Simulation summary

| compound | symmetry | system | method | remark | static permittivity | measured |
|---|---|---|---|---|---|---|
| ScInAlN3 | P3m1 | -1% biaxial strain in the (0001) plane | DFT (PBEsol) | - | 31.8 | - |
| 2H-Se2W | - | +1.5% (0001) biaxial strain | PBE+D3(BJ) | - | 13.4 | unstrained Se2W (P63/mmc): static permittivity 9 (along c) |
| CSi | P3m1 | [0001]–[1-100] shear strain: +3.38% | DFT (PBEsol) | - | 10.6 | unstrained CSi (phase not stated, 6-layer polytype): static permittivity 9.7 (given for both 3C and 6H polytypes) |
| Al2PAs | R3m | -1.5% uniaxial strain along [1-100], other dimensions held | DFT (PBEsol) | - | 10.9 | - |
| ILiNiO6 | P312 | - | DFT (PBE) | doubtful | 15.7 | - |
| Ge2O8SiSn | Cmmm | - | DFT (PBEsol) | - | 14.7 | - |
| Al4PAs3 | Pmm2 | +2% biaxial strain in the (001) plane | DFT (PBEsol) | doubtful | 11.5 | - |
| Nowotny–Juza AsLiMg | - | under uniaxial strain of +1.5% in the [001] direction | DFT (PBE) | - | 13.1 | - |
| β-NaFeO2-type MgN2Si | - | - | DFT (PBEsol) | - | 8.8 | static permittivity 10 (powder) |
| Ni3Rb2S4 | Fmmm | under uniaxial strain of -0.75% in the [010] direction | DFT (PBEsol) | doubtful | 10.1 | - |
| h-MgO | P63/mmc | -2.4% (11-20) biaxial strain | DFT (PBE) | - | 6.7 | unstrained MgO (phase not stated): static permittivity 9.8 (single crystal, 80 K, at 8 GHz) |
| YSi2NbO8 | I-4m2 | - | DFT (PBE) | - | 15.3 | - |
| As3CsHgO6 | R3 | - | DFT (PBEsol) | - | 12.9 | - |
| Ca3CdO4 | Cmmm | - | DFT (PBEsol) | - | 15.8 | - |
| C5Ge | P3m1 | - | DFT (PBEsol) | - | 8.3 | - |
| rutile-type O2Zr | P42/mnm | - | DFT (PBE) | - | 41.1 | O2Zr (phase not stated): static permittivity 25 (approximate value) |
| CdSnF6 | R-3 | - | DFT (PBE) | - | 5.8 | - |
| GeO4Ti | Pnc2 | in the SnGeO4 lattice | DFT (PBE) | - | 53.1 | - |
| AsBiCaMg2 | P3m1 | - | DFT (PBEsol) | doubtful | 19.1 | - |
| ordered Sn0.75Si0.25O2 | Cmmm | - | DFT (PBEsol) | doubtful | 13.2 | - |
| Al3As2P | P3m1 | - | DFT (PBEsol) | - | 11.2 | - |
| ferroelectric LiO3Ta | - | - | DFT (PBEsol) | - | 40.6 | static permittivity 44 (single crystal, SAW substrate) |
| GePt2SiTi2 | P-4m2 | +0.75% (001) biaxial strain | DFT (PBEsol) | doubtful | 23.7 | - |
| wurtzite AsB | P63mc | -1.2% (0001) biaxial strain | DFT (PBEsol) | - | 9.8 | - |